Calculated properties

## RbIn$_3$Br$_4$ (001) (space group Pmmn)
r2SCAN+rVV10 results
surface energy γ: 0.18 J/m^2

## CeAgSi (space group P-62m)
r2SCAN meta-GGA results
mean atomic volume: 21.9 Å³/atom

## Li2SnPoO6 (space group R3)
HSE06 hybrid DFT results
theoretical E$_g$^dir: 2.52 eV

## CsNO$_2$ (010) (space group Cmcm)
r2SCAN+rVV10 results
surface energy γ: 0.19 J/m^2

## Ni3Ti-type ZrPd$_3$
r2SCAN meta-GGA results
crystallographic density D$_x$: 10.65 g/cc
E$_{hull}$ (compound itself excluded from the hull): -140 meV per atom
cohesive energy (E$_{coh}$): 5.34 eV per atom
density of states at the Fermi energy: 0.19 per eV per atom

## TbNbC2 (space group R-3m)
r2SCAN meta-GGA results
formation enthalpy: -0.55 eV per atom

## PbCu$_2$O$_2$ (space group C2/c), $\mathrm{H_{i}}$
a hydrogen-like model (on r2SCAN's band mass) results
depth of the donor charge transition level from the CBM: 0.02 eV
deepest defect energy level (above the VBM or below the CBM, whichever is closer): 0.02 eV

## BaY$_2$PdO$_5$ (space group P4/mbm)
r2SCAN meta-GGA results
K$_0$: 146 GPa

## PtAlSi (space group F-43m)
r2SCAN meta-GGA results
formation enthalpy: -0.80 eV per atom

## SrMgPt (space group Pnma)
r2SCAN meta-GGA results
mean atomic volume: 23.9 Å³/atom

## Li2MgS2 (space group P-3m1)
r2SCAN+rVV10 results
formation enthalpy: -1.57 eV per atom

## Li-doped MgTe (10^17.65 cm⁻³) grown at 680 °C with an anion share of 1
VASP (PBEsol) results
remark: in holes, at the solubility limit
log₁₀ of the upper limit on doping in cm⁻³: 17.01

## Ga-doped Si with a doping level of 10^19.85 cm⁻³ and a growth temperature of 900 °C
Our DFT code (r2SCAN) results
remark: an upper limit
log₁₀ of the concentration of compensating charges in cm⁻³: 12

## Pb$_2$CdI$_6$ (space group P-31m)
r2SCAN+rVV10 results
mean atomic volume: 40.6 Å³/atom

## 4H-SiC crystal grown in hydrogen (10^−1 bar, 2200 °C, anion share 1) with Al incorporated at 10^20 cm⁻³ and then heat-treated at 1200 °C
HSE06 with charged-cell correction results
remark: hydrogen from H2 or its compound with the anion, whichever gives it the lower chemical potential
acceptor transition level relative to the VBM: 0.213 eV

## ThSe (space group Fm-3m)
r2SCAN meta-GGA results
formation enthalpy: -1.72 eV per atom

## CaMg2PdSi (space group I4/mmm), (001) surface
r2SCAN meta-GGA results
surface energy γ: 0.57 J/m^2

## zircon-type LuPO$_4$
HSE06 hybrid DFT results
theoretical bandgap energy: 8.03 eV
experiment: band gap = 8.27 eV (approximate value)

## PdSnF$_8$ (space group C2/m)
r2SCAN+rVV10 results
theoretical monolayer E$_g$,dir − E$_g$: 0.16 eV
single-layer E$_{vac}$ − E$_{VBM}$ (E$_{vac}$ − E$_F$ for a metal): 9.62 eV
vacuum-level shift from one side of a freestanding layer to the other: 0.00 eV
theoretical band gap shift of the free-standing single layer relative to the bulk: -0.03 eV
net sheet magnetisation of a free-standing layer: 0 μB per nm²

## CuHgCl$_3$ (space group C222$_1$)
r2SCAN+rVV10 results
crystallographic density D$_x$: 5.05 g/cc
cohesive energy (E$_{coh}$): 2.46 eV per atom

## Pd$_2$Sb (space group P-62m)
r2SCAN meta-GGA results
mean atomic volume: 17.4 Å³/atom

## NaScO$_2$ (space group P6$_3$/mmc)
r2SCAN meta-GGA results
mean atomic volume: 11.7 Å³/atom
experiment: NaScO2 (R-3m): volume = 11.77 Å³/atom (diffraction)

## Mg2GeS4 (space group Fd-3m)
r2SCAN meta-GGA results
net magnetization: 0.00 μB/atom

## NaHf$_4$PtPb$_2$ (110) (space group I4/mcm)
r2SCAN meta-GGA results
surface energy γ: 0.74 J/m^2

## Ta$_3$Be$_2$ (100) (space group P4/mbm)
r2SCAN meta-GGA results
surface energy γ: 3.10 J/m^2

## LiLa$_2$VO$_6$ (space group R-3)
HSE06 hybrid DFT results
theoretical bandgap energy: 3.17 eV

## Cs3Sb2Br9 (space group P-3m1)
r2SCAN+rVV10 results
formation enthalpy: -1.35 eV per atom

## F/Si$_2$Ge$_1$/Br slab with a sheet electron concentration of 6×10¹² cm⁻²
Our DFT code (LDA, rigid bands) results
band gap change due to the Stark effect: -94 meV

## HfSnS3 (space group Pnma), (100) surface
r2SCAN+rVV10 results
surface energy γ: 0.33 J/m^2

## grossular (Ca$_3$Al$_2$Si$_3$O$_{12}$), gap: HSE06, wavelength: 589, thickness: 500
r2SCAN+rVV10 results
theoretical Kane energy E$_P$ of the lowest direct interband transition: 0.00 eV

## Mn$_3$GaAl$_5$Ge (space group Cmcm)
r2SCAN meta-GGA results
crystallographic density D$_x$: 4.92 g/cc
E$_{hull}$ (compound itself excluded from the hull): 59 meV per atom
cohesive energy (E$_{coh}$): 3.61 eV per atom
density of states at the Fermi energy: 0.39 per eV per atom

## InAs: the InAs(110) surface with 1 O and 2 S added, structure b8ff30
Our DFT code (PBEsol) results
energy relative to the initial configuration: -2.10 eV